DFT results

* AlBN$_2$ in P3m1: PET-OMAD-S (machine-learned potential) mean atomic volume 8 Å^3/atom
* SnHfSi$_2$O$_8$ in Imm2, +0.8% isotropic strain within the (001) plane: PET-OMAD-S (machine-learned potential) mean atomic volume 10 Å^3/atom
* Pb$_7$S$_4$Se$_3$ in R3m: AM05 mean atomic volume 27 Å^3/atom
* scandium monotelluride in P6$_3$/mmc, P63/mmc before relaxation: GGA-PBEsol mean atomic volume 24 Å^3/atom [measured: volume = 24.71 Å³/atom (293 K, diffraction)]
* FeCoNi$_2$ in Pmmm: GGA-PBEsol mean atomic volume 11 Å^3/atom
* AgAl in Cmmm, at 2.5 GPa: GGA-PBE mean atomic volume 17 Å^3/atom [measured: AgAl (R-3m) at ambient pressure: volume = 17.18 Å³/atom (diffraction)]
* PbCaZr$_2$O$_6$ in I-42m: GGA-PBEsol mean atomic volume 13 Å^3/atom
* PbCdS$_2$ in R3m, at 6 GPa: SCAN mean atomic volume 26 Å^3/atom